{"formula": "monoclinic ordered Ta1.5Nb0.5O5", "sg": "Pm", "xc": "HSE06 hybrid DFT", "remark": "doubtful: it includes the strain energy of another functional's geometry", "energy of mixing from Ta2O5 and Nb2O5 in the Pbam structure [meV/atom]": 0.773}
{"formula": "orthorhombic Cs2LiSb", "sg": "Cmcm", "xc": "PBEsol+D3", "electron effective mass [m_e]": 0.17}
{"formula": "InGa3", "sg": "I4/mmm", "case": "(100) surface, 4.1 Å film", "xc": "r2SCAN meta-GGA", "remark": "doubtful", "work function [eV]": 4.12}
{"formula": "orthorhombic Y3PSb2", "sg": "Fmmm", "xc": "HSE06 hybrid DFT", "density of states within about 0.4 eV of the Fermi level [states/eV per atom]": 0.084, "shear modulus (Hill average) [GPa]": 45.17, "Young's modulus (Hill average) [GPa]": 111.5, "Poisson's ratio (Hill average)": 0.234, "longitudinal speed of sound in a polycrystal [km/s]": 4.870, "transverse speed of sound in a polycrystal [km/s]": 2.871}
{"formula": "cubic La3Sb", "sg": "Pm-3m", "case": "Si at the Sb position, substitution level 1/8", "xc": "r2SCAN meta-GGA", "lattice constant a [Å]": 4.987, "mean distance from the doped site to its 12 nearest neighbours [Å]": 3.429, "change in volume per atom [%]": -0.894}
{"formula": "monoclinic ordered PbS0.625Se0.375", "sg": "P2/m", "case": "Te at the Se position (site 1 of 2), substitution level 1/6", "xc": "PET-OMat-S (machine-learned potential)", "substitution energy [eV]": 0.52}
{"formula": "tetragonal ordered Sc0.5In0.5N", "sg": "P4mm", "case": "neutral In monovacancy (site 2 of 3), supercell of 48 atoms", "xc": "WC", "computed widest gap near the Fermi level [eV]": 0.304, "computed gap between filled and empty levels [eV]": 0.000}
{"formula": "monoclinic calcium metavanadate", "sg": "C2/c", "case": "W at the vanadium position, substitution level 1/8", "xc": "r2SCAN meta-GGA", "net spin moment of the cell [μB]": 1, "largest spin moment on one atom [μB]": 0.655}
{"formula": "Ta4Co5", "case": "thin (100)-oriented layer, ~12 Å slab cut parallel to {110} of the cubic parent structure, with Ru occupying the outermost Co sites", "xc": "DFT (PBEsol)", "work function [eV]": 4.15}
{"formula": "tetragonal tetratantalum hafnium pentacarbide", "sg": "I4/m", "case": "S at the C position (next to 2 Hf and 4 Ta), substitution level 1/15", "xc": "HSE06 hybrid DFT", "density of states within about 0.4 eV of the Fermi level [states/eV per atom]": 0.272}
{"formula": "orthorhombic bismuth iron oxide", "xc": "DFT (PBEsol)", "remark": "not the ground state", "volume [Å³/atom]": 11.4, "experimental value": "BiFeO3 (R3c): volume 12.36 Å³/atom (296 K, diffraction)"}
{"formula": "AsSeCl", "case": "two-dimensional crystal", "xc": "PBEsol+D3(BJ)", "remark": "doubtful", "electron affinity [eV]": 4.22}
{"formula": "HgSnBi2", "sg": "Fm-3m", "xc": "HSE06 hybrid DFT", "remark": "doubtful: it includes the strain energy of another functional's geometry", "formation energy [eV/atom]": 0.16}
{"formula": "trigonal HfWSi2C4", "sg": "P3m1", "case": "Ge at the C position (next to 4 Si), substitution level 1/16", "xc": "v2-sregTM", "density of states within about 0.4 eV of the Fermi level [states/eV per atom]": 0.354}
{"formula": "trigonal Ti4Si2CN", "sg": "P-3m1", "case": "Al at the Si position, substitution level 1/8", "xc": "HSE06 hybrid DFT", "remark": "doubtful: it includes the strain energy of another functional's geometry", "substitution energy [eV]": 0.15}
{"formula": "monoclinic Al2B6P2Sb5As", "sg": "Cm", "xc": "HSE06 hybrid DFT", "remark": "doubtful: it includes the strain energy of another functional's geometry", "formation energy [eV/atom]": 0.26}
{"formula": "trigonal ordered PtS0.5Se0.5Te", "sg": "P-3m1", "xc": "r²SCAN+D3(BJ)", "lattice constant a [Å]": 3.860, "lattice constant c [Å]": 20.10}
{"formula": "MgScCuZn", "sg": "F-43m", "case": "(110) surface, 9.0 Å film", "xc": "HSE06 hybrid DFT", "computed band gap [eV]": 0.00}
{"formula": "tetragonal ZrPdIn2", "sg": "P4/mmm", "xc": "HSE06 hybrid DFT", "remark": "doubtful: it includes the strain energy of another functional's geometry", "formation energy [eV/atom]": -0.59}
{"formula": "rhombohedral Au3TaSe3S", "sg": "R3m", "xc": "HSE06 hybrid DFT", "elastic Debye temperature [K]": 164.0}
{"formula": "TiCoSn", "sg": "P63/mmc", "xc": "MACE-MPA-0 (machine-learned potential)", "volume [Å³/atom]": 15.7, "experimental value": "TiCoSn (F-43m): volume 18.08 Å³/atom (diffraction)"}
{"formula": "tetragonal YbMnSb2", "sg": "P4/nmm", "xc": "DFT (PBEsol)", "remark": "4f levels left out", "largest spin moment on one atom [μB]": 3.255, "experimental value": "YbMnSb2 (orthorhombic Pnma): ordered moment 3.17 μB (single crystal, for Mn, single-crystal neutron diffraction)"}
{"formula": "In4Sb3Se", "sg": "I-42m", "case": "Ge substituting for Sb (site 2 of 2), 1 in 12", "xc": "PET-OMat-S (machine-learned potential)", "substitution energy [eV]": -0.27}
{"formula": "Cs2GeBr4ClI", "sg": "I4mm", "xc": "AM05", "remark": "doubtful: it includes the strain energy of another functional's geometry", "formation energy [eV/atom]": -1.36}